r²SCAN run on triclinic WTe₃O₁₂ (space group No. 2) finished: rigidity modulus = 114 GPa, Young's modulus = 248 GPa
HSE06 run on SrB4O7 (space group Pmn21) finished: computed minimum vertical gap between the valence and conduction bands = 9.66 eV, computed Eg (with SOC) = 9.30 eV; vs expt.: optical gap = 10.33 eV (orthorhombic Pmn21, optical absorption edge)
r²SCAN run on Zr5Zn4 (space group P63/mcm) finished: net magnetic moment μ = 0.0 μB/atom
r²SCAN run on tetragonal ordered Zr₀.₅Ti₀.₅Zn (space group No. 123) finished: B0 = 119 GPa
r2SCAN+U run on trigonal MnTi₂S₆ (space group No. 164) finished: rigidity modulus = 20 GPa, Young's modulus = 49 GPa
HSE06 run on trigonal AlGeO₃ (space group No. 162) finished: lattice contribution to the a-axis thermal conductivity at 300 K (HSE06 + BTE) = 50.54 W/m·K, lattice contribution to the thermal conductivity along b at 300 K (Boltzmann transport, HSE06 hybrid functional) = 50.54 W/m·K, lattice thermal conductivity along the c axis at 300 K (BTE, HSE06) = 33.78 W/m·K, phonon mean-free-path at a normalised accumulated thermal conductivity of 0.5 at 300 K (Peierls–Boltzmann equation, HSE06) = 217.6 nm, isotropic average of κl at 300 K in the absence of isotopic disorder (HSE06 Boltzmann transport calculation) = 46.64 W/m·K, four-phonon scattering fraction for heat-carrying phonons at 300 K (BTE, HSE06) = 1.8 %
r2SCAN, at 300 K with vibrations run on CuSn2As3 (space group Cc) finished: equilibrium volume at 300 K (r2SCAN + phonons) = 25.76 Å3/atom
HSE06 run on monoclinic SnSi₂O₆ (space group No. 15) finished: computed minimum vertical gap between the valence and conduction bands = 5.06 eV, computed Eg (with SOC) = 4.95 eV
r²SCAN run on Nb4Co4Si7 (space group I4/mmm), (501) surface, no spin finished: work function φ = 4.5 eV
r²SCAN run on orthorhombic TiNi₂Cu (space group No. 59) finished: heat of formation = -0.3 eV atom⁻¹
r²SCAN run on (210) tetragonal La₄Cu surface (space group No. 87) finished: work function φ = 2.9 eV
vdW-DF3-opt2 run on orthorhombic HfSb (space group No. 63) finished: net magnetic moment μ = 0.0 μB/atom